Computed values

With r²SCAN+D3(BJ)-ATM, we obtain for S substituting for C in Ta2CN (space group P-6m2) (1 in 8) a ΔE_sub of -1.19 eV. Calculations on Nb4Fe2NiPtSn4 (space group I-4) with DFT-LDA yield a computed Eg of 0.50 eV. Calculations on a La-on-Sc substitution (LaSc) in Sc4C3 (space group I-43d, no. 220) (1/16 substitution) with r2SCAN meta-GGA yield a ΔE_sub of 2.13 eV. Calculations on SnPt4Ge3Se4 (space group P1, no. 1) with HSE06 hybrid DFT yield an average distance from Ge to its 4 nearest neighbors of 2.487 angstrom. With r²SCAN+SOC, we obtain for an IrMoTaTi(110) slab (space group F-43m, no. 216) (4.4 Å slab) an E_vac − EF of 4.41 eV. With DFT (PBEsol), we obtain for an IrTaSi(110) slab (space group Pnma, no. 62) (8.1 Å slab) a density of states within about 0.2 eV of the Fermi energy of 0.663 states/eV per atom. With HSE06 hybrid DFT, we obtain for an AgW7(100) slab (space group Cmmm, no. 65) (4.7 Å slab) an E_vac − EF of 4.17 eV. Calculations on Ca6Li2NaN3Se3 (space group C2/m, no. 12) with PET-OMAD-S (machine-learned potential) yield a bulk elastic modulus of 59 GPa. Calculations on the neutral Al vacancy (VAl) (site 2 of 8) in Al8N7P (space group Cm, no. 8) (calculated in a cell of 32 atoms) with r²SCAN+D4 (remark: doubtful) yield a total magnetization of the cell of 0.065 Bohr magnetons and a maximum atom-resolved spin moment of 0.005 Bohr magnetons. With DFT (PBEsol), we obtain for the (100) surface of LaAuN (space group P4/nmm) (5.5 Å film) a density of states within about 0.2 eV of the Fermi energy of 0.356 states/eV per atom. Calculations on a Zn2Pd2Zr(100) slab (space group P4/mbm, no. 127) (11.0 Å slab) with DFT (PBEsol) yield a surface energy γ of 1.81 J/m2. Calculations on a CuSr2Ge2O7(100) slab (space group P-421m, no. 113) (4.1 Å slab) with SOGGA yield a net spin moment of 0.08 Bohr magnetons per atom. Calculations on a Ni-on-Ga substitution (NiGa) in wolframite-type gallium tantalate (space group P2/c, no. 13) (dopant: Ni, 25%) with SCAN+rVV10 (remark: doubtful: the run may have ended in a false, metastable or unconverged electronic or spin state) yield a total magnetization of the cell of 3 Bohr magnetons and a maximum atom-resolved spin moment of 1.946 Bohr magnetons. With SCAN+rVV10, we obtain for a Hf-on-Cr substitution (HfCr) in C11b AlCr2 (1/18 substitution) (remark: doubtful: it includes the strain energy of another functional's geometry) a ΔE_sub of 1.17 eV. With PBEsol+DMFT, we obtain for a K-on-Ba substitution (KBa) in cubic perovskite MoBaO3 (space group Pm-3m, no. 221) (dopant: K, 25%) a largest long-lived d-shell local moment in the paramagnetic state of 0.374 Bohr magnetons and a largest instantaneous d-shell magnetic moment of 1.728 Bohr magnetons. With HSEsol, we obtain for a Rh3Si(101) slab (space group I4/mcm, no. 140) (6.5 Å slab) a density of states within about 0.2 eV of the Fermi energy of 0.593 states/eV per atom. Calculations on the neutral Fe vacancy (VFe) (site 1 of 4) in Al3Fe8Sc (space group P3m1, no. 156) (36-atom host supercell, chemical potentials taken from the elemental phases) with r2SCAN meta-GGA yield a ΔEf of 1.43 eV. With r²SCAN+D4, we obtain for the (001) surface of LiCdBO3 (space group P-1) (5.5 Å film) an ionisation energy of 6.16 eV. Calculations on the neutral Pd vacancy (VPd) (11-fold site) in Pd5ScS (space group P4/mmm, no. 123) (28-atom host supercell, chemical potentials taken from the elemental phases) with MS-B86bl (remark: doubtful: it includes the strain energy of another functional's geometry) yield a ΔEf of 1.01 eV. With r²SCAN+D3(BJ), we obtain for a sheet of In6Ga2TeSe7 (space group Cm) (2 layers) (remark: doubtful) an electron affinity χ of 4.19 eV. With HISS, we obtain for a Ni-on-S substitution (NiS) (site 2 of 3) in titanium trisulfide (space group P21/m, no. 11) (dopant: Ni, 8.33%) a computed maximum gap around the Fermi energy of 0.891 eV and a computed HOMO-LUMO energy gap ΔEHL of 0.891 eV. In the lab, undoped TiS3 (P21/m) shows a band gap of 1.3 eV. With r²SCAN+SOC, we obtain for the (001) surface of WPt2 (space group Cmcm) (9.0 Å film) a density of states within about 0.2 eV of the Fermi energy of 0.691 states/eV per atom. Calculations on Ga3InAs4 (space group Amm2, no. 38) with HSE12s+SOC yield a computed Eg of 0.90 eV. Measurements on In0.25Ga0.75As (alloy, F-43m) find a band gap of 1.18 eV (film, strained on GaAs, optical measurement). Calculations on Ga substituting for Ge in Ge3Si3N8 (space group R3) (1 in 6) with DFT (PBEsol) yield a total magnetization of the cell of 0.999 Bohr magnetons and a maximum atom-resolved spin moment of 0.098 Bohr magnetons. Calculations on tantalum diphosphide (space group P-1, no. 2) with MACE-MPA-0 (machine-learned potential) yield a mean atomic volume of 16.0 Å³ per atom. With EAM (force field), we obtain for an AlAu2Ti(110) slab (space group Fm-3m, no. 225) (11.3 Å slab) a surface energy γ of 1.00 J/m2. With rVV10, we obtain for Ga6Te5Se (space group Cm, no. 8) a bulk elastic modulus of 26 GPa. Calculations on a S-on-Br substitution (SBr) in a sheet of Sr2SeBr2 (1/14 substitution) with DFT (PBEsol) yield an electron affinity χ of 6.22 eV. With HSE06 hybrid DFT, we obtain for germanium selenide (space group P63/mmc, no. 194) a mean atomic volume of 22.5 Å³ per atom. In the lab, GeSe (Pnma) shows a volume of 22.91 Å³/atom (diffraction). With DFT (PBEsol), we obtain for the (101) surface of Mg2La3Ag (space group P4/mmm) (11.0 Å film) an E_vac − EF of 2.88 eV. Calculations on Zr2IrCo3 (space group R-3m) with r2SCAN meta-GGA yield a density of states within about 0.4 eV of the Fermi energy of 1.137 states/eV per atom. With SevenNet-l3i5 (machine-learned potential), we obtain for a neutral Li interstitial (Li_i) in RuLu6O12 (space group R-3, no. 148) (38-atom host supercell, chemical potentials taken from the elemental phases) a ΔEf of -2.46 eV.